| Compound | Symmetry | System | measured | Method | Remark | Result |
|---|---|---|---|---|---|---|
| O6ThTi2 | #15 | +0.5% uniaxial strain along [010] | unstrained O6ThTi2 (C2/c): volume = 12.07 Å³/atom (diffraction) | PET-MAD-S 1.6 (machine-learned potential) | - | volume 12.2 Å³ per atom |
| HfGeO4 | I41/a | - | - | HSE06@PBE | - | calculated smallest direct gap 6.358 eV |
| CuAu-ordered InGaSb2 | P-4m2 | +1% biaxial strain in the (001) plane | - | DFT (PBEsol) | - | strain normal to the (001) plane -1.015 % |
| Ga2InP3 | #156 | - | - | GW (G₀W₀@LDA) | - | calculated band gap 1.36 eV |
| Ga2BN2Sb | P3m1 | - | - | rev-vdW-DF2 | - | calculated band gap 0.00 eV |
| rock-salt ClLi | #225 | +2% biaxial strain in the (111) plane | unstrained ClLi (Fm-3m): band gap = 9.4 eV | r2SCAN meta-GGA | - | calculated band gap 7.08 eV |
| VOF | R-3m | - | - | r2SCAN meta-GGA | - | magnetic moment 0.67 μB per atom |
| zinc-blende GaAs | F-43m | +1% biaxial strain in the (001) plane | unstrained GaAs (F-43m): highest zone-centre phonon = 268.2 cm⁻¹ (far-infrared ellipsometry) | DFT (PBE) | without LO-TO splitting | highest zone-center phonon 253 cm⁻¹ |
| BiSbSe3 | #8 | - | - | PBE+D3 | - | volume 28.4 Å³ per atom |
| Al3GaN4 | #215 | at 16 GPa | Al3GaN4 (alloy, P63mc): band gap = 5.2 eV (film, doped, 295 K, photoluminescence) | PBEsol+D3 | - | calculated smallest direct gap 3.368 eV |
| tetragonal perovskite KNbO3 | - | -2.4% biaxial strain in the (001) plane, other dimensions held | - | HSE06@PBE | - | calculated smallest direct gap 4.520 eV |
| CaH2O2 | - | two-dimensional (2D) nanosheet | - | HSE06 hybrid DFT | - | calculated smallest direct gap 5.158 eV |